Calculated properties

Compound	Symmetry	expt.	Functional	Compression modulus [GPa]
Ba₃CF₇O₃Sc	Cmcm	-	r²SCAN	64
Cu₂Se₃Si	P3₁	-	r2SCAN+D4	74
GeHgNa₂Te₄	I4̄2m	-	r²SCAN	22
HfSiO4	I41/amd	-	r2SCAN+rVV10	243
IrSc₃Si₃	Pnma	-	r²SCAN	135
Ag₂GaInSe₄	I4̄	-	r2SCAN+rVV10	56
ordered KTe₀.₅Se₁.₅	P2₁/c	-	r2SCAN+rVV10	13
Sc2WC2	C2/m	-	r²SCAN	156
Ge₃Mg₂O₈	C2/m	-	r²SCAN	169
MgO₃Si orthopyroxene	-	bulk modulus = 107.8 GPa (enstatite, 298 K, adiabatic, Voigt-Reuss-Hill average)	r²SCAN	109
BMo₃	Cmcm	-	r²SCAN	287
CaSc₂Te₄	P2/m	-	r2SCAN+rVV10	40
Al₈Sr₃	Immm	-	r²SCAN	47
As₄SY₅	Immm	-	r²SCAN	84
Ca₂Mn₃O₈	C2/m	bulk modulus = 130 GPa (monoclinic layered, 120 K, high-pressure neutron powder diffraction)	r²SCAN	147
Mo₂O₁₁V₂	R3̄m	-	r2SCAN+rVV10	67
B₆Rb	Pm3̄m	-	r²SCAN	138
AlGaO₃	R32	-	r²SCAN	246
CsCl-type GdAl	Pm-3m	-	r²SCAN	63
Au₃Cd₅Rb	Cmcm	-	r²SCAN	48
CaGe₂Rh₄	P4₂/mnm	-	r²SCAN	166
Ba2InSbO6	Fm-3m	-	r²SCAN	149
Ni₆Si₄Tm	P6̄m2	-	r²SCAN	190
BiLa₃O₇	Cmcm	-	r2SCAN+rVV10	139